formula  space group  case  experiment  theory  result
YSiTe3  P-31m  -  -  HSE06+D3  formation energy per atom -0.90 eV per atom
ordered Hf$_{0.5}$Ti$_{0.5}$C  R-3m  -  -  r²SCAN  mean atomic volume 11.3 Å^3/atom
MnVP  Pnma  (013) slab  -  r²SCAN  surface energy per unit area 1.95 J m-2
PaAgO$_{3}$  Pnma  neutral vacant oxygen site, O-rich  -  r²SCAN  energy of formation 4.38 eV
ZrLu$_{14}$Te$_{18}$  P1  -  -  r²SCAN+rVV10  formation energy with respect to competing phases 25 meV per atom; N(E$_{F}$) 0.36 per eV per atom
BiYTeO$_{6}$  P2$_{1}$2$_{1}$2$_{1}$  -  -  HSE06  calculated energy gap 4.40 eV
ceria (CeO2)  Fm-3m  -  smallest direct gap 3.27 eV (cubic fluorite, powder, UV-vis absorption)  r²SCAN  calculated smallest valence-to-conduction band separation at the same k-point 2.30 eV
LaBN$_{2}$  R-3c  (0001) slab  -  r²SCAN  surface energy per unit area 1.24 J m-2